DFT results

We ran DFT (PBEsol) on AgBi2S3Br (P21/m) (+2.4% uniaxial strain along [100]) and found that its calculated smallest direct gap is 1.182 eV.
We ran DFT (PBEsol) on MgSiO3 (magnesium metasilicate) (R32) and found that its calculated smallest direct gap is 5.280 eV. When MgSiO3 (enstatite, Pbca) is measured, the band gap is 8.8 eV (300 K, normal-incidence specular reflectance).
When AgP2 (silver diphosphide) (P21/c) (biaxially strained by +2% in the (001) plane) is calculated with DFT (PBEsol), the calculated smallest direct gap is 0.529 eV.
When IrVSi (F-43m) is calculated with WC, the calculated smallest direct gap is 0.851 eV.
When α-GaPO4 (P3121) (at 8 GPa) is calculated with DFT (PBE), the calculated smallest direct gap is 4.633 eV. As measured, GaPO4 (P3121) at ambient pressure has a band gap of 7.1 eV.
When SnZrS4 (Pc) is calculated with DFT (PBE), the calculated smallest direct gap is 0.735 eV.
We ran HSE06@PBE on an atomically thin sheet of Re3Te2Se2Br (biaxially strained in plane by +1.5%) and found that its calculated smallest direct gap is 1.833 eV.
When NbRbS3 (Amm2) is calculated with HSEsol (remark: doubtful: the step to a band edge, which was taken from another method's bands, may not hold here), the calculated smallest direct gap is 1.666 eV.
We ran DFT (r2SCAN) on GaAl2ScO6 (R3) (+1.12% shear deformation between [1-100] and [0001]) and found that its calculated smallest direct gap is 5.258 eV.
We ran DFT (PBE) on Al2YLaO6 (R32) (-2.4% biaxial (0001) strain at constant perpendicular cell length) and found that its calculated smallest direct gap is 4.561 eV.
When PbMgO3 (R-3) (under 5 GPa) is calculated with r2SCAN+D3(BJ), the calculated smallest direct gap is 1.908 eV.
When Sc2InAlO6 (R3) (+1% biaxial strain in the (0001) plane) is calculated with DFT (LDA), the calculated smallest direct gap is 3.735 eV.
We ran HSE06@PBE on Zn5Mg3O8 (P3m1) (uniaxial [1-100] strain of +1%) and found that its calculated smallest direct gap is 2.897 eV.
We ran HSE06@PBE on Sb2SSeI2 (Pmn21) and found that its calculated smallest direct gap is 2.144 eV.
We ran rev-vdW-DF2 on PtPdSe4 (P21/c) (remark: doubtful: the gap is so narrow that the bands may be crossed or inverted) and found that its calculated smallest direct gap is 0.477 eV.
When CdS (cadmium sulphide) (P63mc) is calculated with HSE06@PBE, the calculated smallest direct gap is 1.918 eV. In the lab, CdS (cubic, F-43m) shows a band gap of 2.5 eV (direct).
We ran PBE0@PBE on alpha-Ga4GeO8 and found that its calculated smallest direct gap is 4.838 eV.
We ran DFT (PBEsol) on InSc5Y2N8 (P4/mmm) and found that its calculated smallest direct gap is 0.162 eV.
When Ni3Cs2P2I2 (Fmm2) (under 2 GPa) is calculated with DFT (PBEsol), the calculated smallest direct gap is 1.125 eV.
When LiNbO3 (lithium niobate) (Pna21) is calculated with DFT (PBEsol), the calculated smallest direct gap is 3.126 eV. Experimentally, LiNbO3 (R3c) has a smallest direct gap of 3.9 eV (single crystal, 298 K, direct transition).
We ran DFT (r2SCAN) on Bi4SeS5 (P21/m) and found that its calculated smallest direct gap is 1.376 eV.
When SrHCl (strontium hydride chloride) (P4/nmm) is calculated with GW (G₀W₀@LDA), the calculated smallest direct gap is 6.054 eV.
When Mg2TiSiO6 (R3) is calculated with hybrid DFT (HSE06), the calculated smallest direct gap is 5.115 eV.
When PbLa2S4 (I-42d) (biaxially strained by -2.4% in the (110) plane) is calculated with DFT (PBEsol), the calculated smallest direct gap is 2.214 eV.
We ran DFT (PBE) on RbCs5I6 (P2/m) and found that its calculated smallest direct gap is 3.694 eV.
When AlGaIn2N4 (P3m1) is calculated with DFT (PBEsol), the calculated smallest direct gap is 0.329 eV.
When chalcopyrite silver aluminum telluride (+1.6% biaxial (001) strain at constant perpendicular cell length) is calculated with DFT (r2SCAN), the calculated smallest direct gap is 1.419 eV. In the lab, unstrained AgAlTe2 (chalcopyrite, I-42d) shows a band gap of 2.27 eV (300 K).
We ran rSCAN on GeSi3O8 (Pmmm) (+2.25% shear deformation between [001] and [100]) and found that its calculated smallest direct gap is 4.688 eV.
When AlInO3 (Imma) (+2% biaxial (010) strain at constant perpendicular cell length) is calculated with HSE06@PBE, the calculated smallest direct gap is 2.959 eV.
We ran DFT (PBEsol) on TaBiSr2O6 (Pmm2) (under 2 GPa) and found that its calculated smallest direct gap is 2.178 eV.
When rhombohedral cadmium titanate is calculated with PBE+U, the calculated smallest direct gap is 3.311 eV. As measured, CdTiO3 (R-3) has a band gap of 4.03 eV (film, 174.85 nm, UV-Vis transmission).
When MgZnSe2 (Cm) is calculated with DFT (PBE), the calculated smallest direct gap is 1.866 eV.